Computed values

crystal; symmetry; system; theory; remark; result; lab value
Nb3Ru; Immm; -; HSE; doubtful: it includes the strain energy of another functional's geometry; ΔE (vs. P4/mmm phase) 17.14 meV/atom; -
GaAs; -; +4.5% uniaxial strain along [001]; r²SCAN; -; V/N 23.2 Å³ per atom; unstrained GaAs (F-43m): volume 22.59 Å³/atom (diffraction)
TlYTe2; No. 160; -; GGA-PBEsol; -; εs 24.0; -
In2Al3P5; No. 119; -; PET-OMAD-S (machine-learned potential); -; "elastic constant C44 45.69 GPa; Poisson's ratio (Voigt–Reuss–Hill average) 0.297; HV (empirical estimate) 5.339 GPa; longitudinal wave speed cL in a polycrystal 5.945 km/s; speed of sound (shear waves, polycrystal) 3.193 km/s; ΘD (elastic) 377.2 K"; -